Simulation summary

compound & space group & system & method & remark & result & experiment \\
\hline
MoSiC2 & P3m1 & +0.8% biaxial strain in the (10-10) plane & LDA & - & c-axis lattice parameter 11.00 Å; D$_{calc}$ 5.470 g/cm3; mean distance to the closest neighbouring atom 1.904 Å; minimum first-shell distance around C 1.866 Å; maximum first-shell C–neighbour separation r$_{max}$ 2.105 Å; out-of-plane strain normal to (10$\bar{1}$0) -0.727 % & - \\
HfZrO4 & Pc & -1% uniaxial strain along [100] & MACE-MPA-0+D3(BJ) (machine-learned potential) & - & total energy per atom referenced to zero strain 0.696 meV atom⁻¹; uniaxial stress σ (positive in tension) -1.861 GPa & - \\
ordered Ga$_{0.5}$Al$_{0.5}$N & R3m, rhombohedral & +0.75% strain applied along the [11$\bar{2}$0] axis & PBEsol & - & lattice constant a 3.138 Å; c-axis lattice parameter 15.35 Å; D$_{calc}$ 4.723 g/cm3; mean distance to the closest neighbouring atom 1.906 Å; minimum first-shell distance around Ga 1.936 Å; maximum first-shell Ga–neighbour separation r$_{max}$ 1.957 Å & - \\
Fe$_{3}$Pt$_{5}$ & Pm, monoclinic & - & EAM (force field) & without LO-TO splitting & top zone-centre optical mode 255 cm-1 & - \\
cubic perovskite SrTiO$_{3}$ & - & (001) plane strained biaxially by +0.5% & PBE & without LO-TO splitting & top zone-centre optical mode 509 cm-1 & unstrained SrTiO3 (cubic perovskite, Pm-3m): highest zone-centre phonon 546 cm⁻¹ (earlier experimental reports) \\
Li$_{2}$BiNbO$_{6}$ & Fm$\bar{3}$m, cubic & - & PET-OMat-S (machine-learned potential) & - & lowest q = 0 optical phonon frequency ν$_{opt}$ (minus sign if imaginary) -227.7 cm-1 & - \\
rutile-type SiO$_{2}$ & - & -3.6% strain applied along the [110] axis & non-SCC DFTB (tight binding) & - & atomic volume 7.3 A^3/atom & unstrained SiO2 (P42/mnm): volume 7.75 Å³/atom (diffraction) \\
In2AlPAs2 & Cm & at 1.5 GPa & LDA & - & lattice constant a 13.55 Å; length of lattice vector b 4.102 Å; c-axis lattice parameter 5.788 Å; D$_{calc}$ 4.990 g/cm3; mean distance to the closest neighbouring atom 2.426 Å; minimum first-shell distance around In 2.512 Å & - \\
L21 Cu$_{2}$CoSn & - & under 2 GPa & r2SCAN & doubtful: the run may have ended in a false, metastable or unconverged electronic or spin state & N(E) within ~0.2 eV of E$_{F}$ 0.891 states/eV per atom; mean carrier speed at the Fermi energy 3.158 10⁵ m/s; spin polarization P close to the Fermi level -68.59 %; largest single-site spin moment (m$_{max}$) 1.476 μB & - \\
Ba$_{2}$HfSi$_{2}$O$_{8}$ & P4bm, tetragonal & - & LDA & - & D$_{calc}$ 5.577 g/cm3; mean distance to the closest neighbouring atom 1.816 Å; lattice constant a 8.680 Å; c-axis lattice parameter 5.038 Å; mean distance between the Hf site and its first-shell neighbors 1.861 Å & - \\
hexagonal close-packed Pt & - & (0001) plane strained biaxially by +4.5% & MACE-MPA-0 (machine-learned potential) & - & lowest q = 0 optical phonon frequency ν$_{opt}$ (minus sign if imaginary) 34.74 cm-1 & - \\
SrSbBr & Fdd2, orthorhombic & - & PBEsol & - & formation energy from the elements -0.97 eV atom⁻¹ & - \\